At the LDA level, orthorhombic NbLaPb2O6 (Pmm2) (remark: doubtful: it includes the strain energy of another functional's geometry) shows a formation energy of -2.43 eV/atom.
According to LDA, α-MnTe (P63/mmc) (-1.5% uniaxial strain along [0001]) has a magnetic moment per atom of 0.00 μB per atom.
According to AM05, PbZnSSe (P4/mmm) has a V/N of 22.5 Å³ per atom.
Experimentally, Cs2SnCl6 (Fm-3m) has a highest zone-centre phonon of 308 cm⁻¹ (vacancy-ordered double perovskite, powder, Raman spectroscopy). According to PBE, vacancy-ordered double perovskite cesium tin(IV) chloride (Fm-3m) (remark: without LO-TO splitting) has a top zone-centre optical mode of 280 cm-1.
According to LDA, rhombohedral AgRu (R-3m) (remark: doubtful) has a V/N of 14.6 Å³ per atom.
At the PBE0@PBE level, orthorhombic Zr2SrPbO6 (Cmmm) shows a calculated bandgap energy of 5.03 eV.
At the LDA (VWN) level, rhombohedral WIn6O12 (R-3) shows a calculated bandgap energy of 1.98 eV.
According to PBEsol, rhombohedral WHfCSi (R3m) has a V/N of 14.0 Å³ per atom.
At the PBEsol level, tetragonal copper(I) vanadate (I-42m) shows a V/N of 11.3 Å³ per atom.
In the lab, unstrained In2Ge2O7 (C2/m) shows a volume of 12.73 Å³/atom (300 K, diffraction). According to PBEsol, monoclinic indium germanate (+0.5% [001] uniaxial strain) has a V/N of 13.0 Å³ per atom.
Measurements on ScAg (Pm-3m) find a volume of 19.86 Å³/atom (diffraction). According to PET-MAD-S 1.6 (machine-learned potential), B2 ScAg (Pm-3m) has a V/N of 20.0 Å³ per atom.
At the PBE level, tetragonal SnCo2CeGe (I4mm) shows a formation energy of -0.41 eV/atom.
According to PET-MAD-S 1.6 (machine-learned potential), monoclinic Zn3As2S2Cl8 (C2/m) (remark: without LO-TO splitting) has a top zone-centre optical mode of 399 cm-1.
According to PBE+D3(BJ), B1 lanthanum arsenide (+1.5% [110] uniaxial strain) has a ΔE vs. the undeformed cell of 1.707 meV atom⁻¹ and a uniaxial stress (tension positive) of 1.287 GPa.
According to GFN1-xTB (tight binding), orthorhombic PtRu11 (Pmm2) (uniaxially strained by +1.5% along [100], zero transverse strain) has a ΔE vs. the undeformed cell of 4.179 meV atom⁻¹ and a uniaxial stress (tension positive) of 5.232 GPa.
At the HSE06@PBE level, a nanosheet of BiSbS3 (in-plane ε_xx = ε_yy = +6%) shows a calculated bandgap energy of 0.89 eV.
According to PBE, orthorhombic W3Ta (Cmmm) has a calculated bandgap energy of 0.00 eV.
At the PET-OMat-S (machine-learned potential) level, monoclinic Sn6SSe2Te3 (C2/m) (remark: without LO-TO splitting) shows a top zone-centre optical mode of 134 cm-1.
Experiment gives unstrained Ga (Cmce) a highest zone-centre phonon of 246 cm⁻¹ (Raman scattering). According to PET-OMAD-S (machine-learned potential), gallium-I (under biaxial strain of -1.5% in the (001) plane) (remark: without LO-TO splitting) has a top zone-centre optical mode of 243 cm-1.
At the PBE0@PBE level, tetragonal SnHfSi2O8 (I-4m2) (under biaxial strain of -1% in the (001) plane) shows a calculated bandgap energy of 5.66 eV.
At the PBEsol level, rock-salt HfC (Fm-3m) (+1% biaxial strain in the (001) plane) shows a V/N of 12.4 Å³ per atom.
According to PBEsol, monoclinic InScY2N4 (C2/m) (+1.2% [001] uniaxial strain) has a ΔE vs. the undeformed cell of 1.530 meV atom⁻¹ and a uniaxial stress (tension positive) of 3.096 GPa.
At the AM05+U level, cubic BiPtDy (F-43m) shows a magnetic moment per atom of 1.64 μB per atom.
According to LDA, rhombohedral Ge5SiN8 (R-3m) (-2.4% [1-100] uniaxial strain) has a V/N of 9.2 Å³ per atom.
According to PBEsol, orthorhombic Al8NiTiPt2Co4 (Imm2) (under biaxial strain of +3% in the (001) plane) has an electronic density of states near the Fermi level (within about 0.4 eV) of 0.553 states/eV per atom.
At the PBE level, a nanosheet of iron(II) telluride (remark: without LO-TO splitting) shows a top zone-centre optical mode of 275 cm-1.
According to PBEsol, HgZnSSe (P3m1) (remark: without LO-TO splitting) has a top zone-centre optical mode of 311 cm-1.
According to PBEsol, a nanosheet of LiSbSe2 (in-plane ε_xx = ε_yy = -1%) has a ΔE vs. the undeformed cell of 2.101 meV atom⁻¹ and a mean normal membrane stress (tension positive) of -1.683 N/m.
In experiments on PVO4 (Cmcm), the ordered moment is 0.8 μB (for V, at 2 K, by neutron diffraction, on a powder). According to PBEsol, orthorhombic PVO4 (Cmcm) has an electronic density of states near the Fermi level (within about 0.4 eV) of 0.456 states/eV per atom, a DOS spin polarization near E_F of 99.97 % and a largest single-site spin moment (m_max) of 1.869 μ_B.
At the PBEsol level, trigonal AlGaAg2O4 (P-3m1) shows a density ρ of 6.831 g/cm³, a mean distance to the closest neighbouring atom of 1.990 Å, a cell parameter a of 2.934 Å, a c of 12.27 Å and an average distance from the Ag site to its 2 nearest neighbors of 2.083 Å.
According to HSE06@PBE, orthorhombic GeSiO4 (Cmmm) (P = 4 GPa) has a calculated minimum vertical band gap of 4.855 eV.
At the PBE level, W2CoNi (Pmmm) shows a formation energy of 0.05 eV/atom.